r2SCAN gives monoclinic Ba2BiSbO6 an electronic permittivity of 4.90, a lowest optical vibration at Γ of 44 cm⁻¹, a highest vibration at Γ, with the longitudinal shift of 684 cm⁻¹ and a mean frequency of the polar vibrations of 142 cm⁻¹.
In the lab, Sr2TiO4 (I4/mmm) shows an electronic permittivity of 4.5 (powder, infrared reflectivity fit). r2SCAN gives Ruddlesden-Popper Sr2TiO4 [I4/mmm] an electronic permittivity of 4.55, a lowest optical vibration at Γ of 117 cm⁻¹, a highest vibration at Γ, with the longitudinal shift of 727 cm⁻¹, a lowest polar vibration of 135 cm⁻¹ and a static birefringence of 4.62.
r2SCAN predicts that Rb2CuScBr6 [Fm-3m] has an electronic permittivity of 4.04, a lowest optical vibration of -17 cm⁻¹ and a highest vibration at Γ, with the longitudinal shift of 270 cm⁻¹.
HSE06 gives Na2TiTeO6 [#146] an electronic permittivity of 3.32, a lowest optical vibration at Γ of 159 cm⁻¹ and a highest vibration at Γ, with the longitudinal shift of 765 cm⁻¹.
r2SCAN predicts that K2LiGaF6 [#225] has an electronic permittivity of 2.10, a lowest optical vibration of 104 cm⁻¹, a highest vibration at Γ, with the longitudinal shift of 542 cm⁻¹ and a polar coupling factor 1/ε∞ − 1/ε0 of 0.338.
r2SCAN predicts that Li2MgBr4 [#7] has an electronic permittivity of 2.67, a lowest optical vibration at Γ of 38 cm⁻¹ and a highest vibration at Γ, with the longitudinal shift of 361 cm⁻¹.
r2SCAN predicts that LiSr2AgSb2 [Pmmn] has an electronic permittivity of 10.15, a lowest optical vibration at Γ of 34 cm⁻¹ and a highest vibration at Γ, with the longitudinal shift of 396 cm⁻¹.
In experiments on H2O (ice I, P63/mmc), the electronic permittivity is 1.72 (243 K, square of optical refractive index). r2SCAN predicts that H2O [Cmc21] has an electronic permittivity of 1.78, a lowest optical vibration at Γ of 51 cm⁻¹, a highest vibration at Γ, with the longitudinal shift of 3431 cm⁻¹ and a mean frequency of the polar vibrations of 278 cm⁻¹.
r2SCAN predicts that CsBe2(BO3)F2 (cesium beryllium borate fluoride) [#155] has an electronic permittivity of 2.26.
r2SCAN gives Na2MgSiS4 [#82] an electronic permittivity of 3.65, a lowest optical vibration at Γ of 79 cm⁻¹, a highest vibration at Γ, with the longitudinal shift of 561 cm⁻¹ and a mean frequency of the polar vibrations of 118 cm⁻¹.
r2SCAN predicts that NaAs4O6Cl [#12] has an electronic permittivity of 3.57.
r2SCAN gives NaLiY2F8 [#63] an electronic permittivity of 2.22.
r2SCAN gives Ca2LuBiO6 [R-3] an electronic permittivity of 4.29.
r2SCAN gives CsPbF3 [R3c] an electronic permittivity of 2.79, a lowest optical vibration at Γ of 58 cm⁻¹, a highest vibration at Γ, with the longitudinal shift of 411 cm⁻¹, a lowest polar vibration of 62 cm⁻¹ and a static birefringence of 0.36.
r2SCAN gives NaLi(BF4)2 [#51] an electronic permittivity of 1.75, a lowest optical vibration of -44 cm⁻¹ and a highest vibration at Γ, with the longitudinal shift of 1194 cm⁻¹.
r2SCAN predicts that CuVO3 [#69] has an electronic permittivity of 5.55.
r2SCAN gives RbLaTa2O7 (rubidium lanthanum tantalate) [#123] an electronic permittivity of 3.85, a lowest optical vibration of 38 cm⁻¹, a highest vibration at Γ, with the longitudinal shift of 930 cm⁻¹, a largest principal refractive index of 2.01 and a largest principal Born charge of Ta of 6.54 e.
r2SCAN predicts that Na4HgP2 [R-3m] has an electronic permittivity of 5.30.
r2SCAN gives Rb5Na7Lu4F24 [P2] an electronic permittivity of 2.02, a lowest optical vibration at Γ of 34 cm⁻¹ and a highest vibration at Γ, with the longitudinal shift of 487 cm⁻¹.
r2SCAN gives HgGaBSe4 [#7] an electronic permittivity of 7.88.
r2SCAN predicts that KAsF6 (potassium hexafluoroarsenate(V)) [#148] has an electronic permittivity of 1.97, a lowest optical vibration at Γ of 65 cm⁻¹ and a highest vibration at Γ, with the longitudinal shift of 734 cm⁻¹.
r2SCAN gives CaMoN2 [#194] an electronic permittivity of 13.11, a lowest optical vibration at Γ of 118 cm⁻¹ and a highest vibration at Γ, with the longitudinal shift of 776 cm⁻¹.
r2SCAN predicts that ThNI (thorium nitride iodide) [#129] has an electronic permittivity of 5.58.
r2SCAN gives AgGeBr3 [#161] an electronic permittivity of 5.48.
r2SCAN gives Ba2BiNbO6 [#148] an electronic permittivity of 5.48.
r2SCAN predicts that Hf3Cl10 [#2] has an electronic permittivity of 4.13.
r2SCAN predicts that Pr2Ti2O5S2 [I4/mmm] has an electronic permittivity of 6.20, a lowest optical vibration of 44 cm⁻¹, a highest vibration at Γ, with the longitudinal shift of 1027 cm⁻¹, a largest principal refractive index of 2.50 and a largest principal Born charge of Ti of 7.10 e.
r2SCAN predicts that Cd(IO3)2 (cadmium(II) iodate) [#4] has an electronic permittivity of 3.72, a lowest optical vibration at Γ of 54 cm⁻¹, a highest vibration at Γ, with the longitudinal shift of 831 cm⁻¹ and a mean frequency of the polar vibrations of 143 cm⁻¹.
r2SCAN predicts that K4HgAs2 [R-3m] has an electronic permittivity of 4.73.
HSE06 predicts that cubic thallium fluorosilicate [#225] has an electronic permittivity of 2.34, a lowest optical vibration at Γ of 40 cm⁻¹ and a highest vibration at Γ, with the longitudinal shift of 772 cm⁻¹.
r2SCAN gives Cd(HCO2)(OH) [#31] an electronic permittivity of 2.93, a lowest optical vibration at Γ of 63 cm⁻¹ and a highest vibration at Γ, with the longitudinal shift of 3568 cm⁻¹.
r2SCAN gives ZrBr4 [Cmmm] an electronic permittivity of 4.13.